Calculated properties

Compound & Space group & Case & Theory & Average volume per atom [Å³/atom] & observed \\
\hline
RuPt & P-6m2, No. 187 & at 4 GPa & PET-MAD-S 1.6 (machine-learned potential) & 14.2 & - \\
ordered Cd0.5Zn0.5WO4 & P2, No. 3 & +3% biaxial strain in the (010) plane & PET-OMat-S (machine-learned potential) & 12.8 & - \\
omeiite (OsAs2) & Pnnm & - & r2SCAN meta-GGA & 17.0 & volume = 16.82 Å³/atom (diffraction) \\
wurtzite MgO & P6_3mc, No. 186 & +2.4% uniaxial strain along [0001] & rigid-ion Morse (force field) & 12.1 & unstrained MgO (Fm-3m): volume = 9.44 Å³/atom (diffraction) \\
ordered PbHf0.5Zr0.5O3 & P4/mmm, No. 123 & - & PET-OMat-S (machine-learned potential) & 14.5 & - \\
Sn2CS2 & I4/mmm, No. 139 & - & PBE+D3(BJ) & 17.9 & - \\
Y2CrMnO6 & P-6m2, No. 187 & - & MACE-MPA-0 (machine-learned potential) & 13.0 & - \\
ordered In0.4Ga0.4Al0.2N & R-3m, No. 166 & - & GGA-PBEsol & 10.4 & - \\
ordered Sr0.5Ba0.5RuO3 & P4/mmm, No. 123 & -0.5% biaxial strain in the (001) plane & MACE-MPA-0 (machine-learned potential) & 12.9 & - \\
W2NbMoGe2Si6 & Pm, No. 6 & -1% biaxial strain in the (001) plane & PET-MAD-S 1.6 (machine-learned potential) & 13.8 & - \\
W4Mo3 & Fmm2 & -1.5% biaxial strain in the (001) plane & EAM (force field) & 15.5 & - \\
GdFe2Ga2Al8 & Cmcm, No. 63 & - & PBE+U & 15.7 & - \\
RuAl2 & I4/mmm, No. 139 & +2% uniaxial strain along [100] & GGA-PBEsol & 13.9 & - \\
TiSi2O6 & C2, No. 5 & - & GGA-PBEsol & 14.8 & - \\
YTaO4 & P-4m2, No. 115 & - & PET-OMat-S (machine-learned potential) & 11.7 & YTaO4 (P2/c): volume = 12.22 Å³/atom (diffraction) \\
Ag3Cu3Sn2 & Pm, No. 6 & - & PET-OMat-S (machine-learned potential) & 17.0 & - \\